Computed values

According to BEEF-vdW, cubic LiYPdSn (space group F$\bar{4}$3m) has a ΔE$_{f}$ of -0.8 eV per atom.
At the PBEsol+D3(BJ) level, monoclinic K$_{4}$H$_{2}$O$_{2}$BrCl (space group Pm) shows a ΔE$_{f}$ of -1.7 eV per atom.
According to PBEsol, hexagonal CsLiSe (space group P$\bar{6}$m2) has a ΔE$_{f}$ of -1.1 eV per atom.
According to r2SCAN, beta-YAl$_{3}$ (space group R$\bar{3}$m) has a ΔE$_{f}$ of -0.5 eV per atom. In the lab, YAl3 (P63/mmc) shows a formation enthalpy of -185.6 kJ/mol (Calvet calorimetry).
At the PET-OMat-S (machine-learned potential) level, LaGa2 (space group P6/mmm) shows a ΔE$_{f}$ of -0.7 eV per atom. Experiment gives it a formation enthalpy of -0.717 eV per atom (give or take 0.025, by direct synthesis calorimetry).
According to PBEsol, VRuPt2 (space group P4/mmm) has a ΔE$_{f}$ of -0.4 eV per atom.
According to vdW-DF3-opt2, trigonal BaCaZn$_{2}$Ge$_{2}$ (space group P$\bar{3}$m1) (remark: doubtful: it includes the strain energy of another functional's geometry) has a ΔE$_{f}$ of -0.6 eV per atom.
At the MACE-MPA-0 (machine-learned potential) level, trigonal Ba$_{3}$SrTa$_{2}$O$_{9}$ (space group P$\bar{3}$m1) shows a ΔE$_{f}$ of -3.1 eV per atom.
According to WC, Au2Ga2SeS3 (space group Cm) (remark: doubtful: it includes the strain energy of another functional's geometry) has a ΔE$_{f}$ of -0.3 eV per atom.
According to HSE06, hexagonal FeSi (space group P6/mmm) (remark: doubtful) has a ΔE$_{f}$ of 0.0 eV per atom. Measurements on FeSi (P213) find a formation enthalpy of -19 kcal/mol (298 K).
At the PET-OMAD-S+D3(BJ) (machine-learned potential) level, hexagonal RbScPH (space group P6$_{3}$mc) shows a ΔE$_{f}$ of -0.6 eV per atom.
At the HSE06 level, YNi6P4 (space group P-6m2) (remark: doubtful: it includes the strain energy of another functional's geometry) shows a ΔE$_{f}$ of -0.8 eV per atom.
According to PBEsol, tetragonal NiPdZn$_{2}$As$_{2}$ (space group P$\bar{4}$m2) has a ΔE$_{f}$ of -0.3 eV per atom.
At the PET-OMat-S (machine-learned potential) level, Sc3Sb2Se (space group P-3m1) shows a ΔE$_{f}$ of -1.1 eV per atom.
According to SCAN, tetragonal MgYAgAu (space group I4/mmm) has a ΔE$_{f}$ of -0.7 eV per atom.
At the r2SCAN level, trigonal SrSnP$_{2}$O$_{8}$ (space group P$\bar{3}$) shows a ΔE$_{f}$ of -2.6 eV per atom.
According to optB86b-vdW, tetragonal SrTiNiAs$_{2}$ (space group I$\bar{4}$m2) has a ΔE$_{f}$ of -0.9 eV per atom.
According to r2SCAN, In5AlP6 (space group R3) (remark: doubtful: two programs disagree under PBEsol) has a ΔE$_{f}$ of -0.4 eV per atom.
At the PBEsol level, CaPtPb2O6 (space group Cmmm) shows a ΔE$_{f}$ of -1.3 eV per atom.
According to r2SCAN+rVV10, monoclinic ordered GeS$_{0.5}$Se$_{1.5}$ (space group C2/m) has a ΔE$_{f}$ of -0.2 eV per atom.
According to r2SCAN+rVV10, orthorhombic Rh$_{5}$Pt (space group Cmmm) has a ΔE$_{f}$ of 0.0 eV per atom.
At the r2SCAN level, BaZrP2 (space group R-3m) shows a ΔE$_{f}$ of -1.4 eV per atom.
According to HSE06, rhombohedral Ni$_{5}$Pd (space group R32) has a ΔE$_{f}$ of -0.1 eV per atom.
At the OFR2 level, CuAgHgSiTe4 (space group I-4) shows a ΔE$_{f}$ of -0.1 eV per atom.